{"formula": "Ga5As4Sb", "sg": "I-4m2", "xc": "GGA-PBEsol", "volume [Å³ per atom]": 23.8}
{"formula": "NbVRu", "sg": "I4mm", "xc": "mBEEF", "volume [Å³ per atom]": 14.7}
{"formula": "ScPtNiSn", "sg": "F4̄3m", "xc": "HSE", "volume [Å³ per atom]": 16.4}
{"formula": "Pb2SSe", "sg": "I41/amd", "xc": "B3PW91", "volume [Å³ per atom]": 28.2}
{"formula": "isoferroplatinum (FePt₃)", "experiment": "volume = 14.42 Å³/atom (diffraction)", "xc": "GGA-PBEsol", "remark": "not the ground state", "volume [Å³ per atom]": 14.3}
{"formula": "Ta₂V₃Fe", "sg": "R3̄m", "xc": "BEEF-vdW", "volume [Å³ per atom]": 14.6}
{"formula": "B2 NiMn", "sg": "Pm3̄m", "case": "[111] axis strained uniaxially by +4.5%", "experiment": "unstrained NiMn (Pm-3m): volume = 13.23 Å³/atom (diffraction)", "xc": "HISS", "volume [Å³ per atom]": 13.4}
{"formula": "Cd₅S₄Se", "sg": "R3m", "xc": "HSE", "volume [Å³ per atom]": 26.2}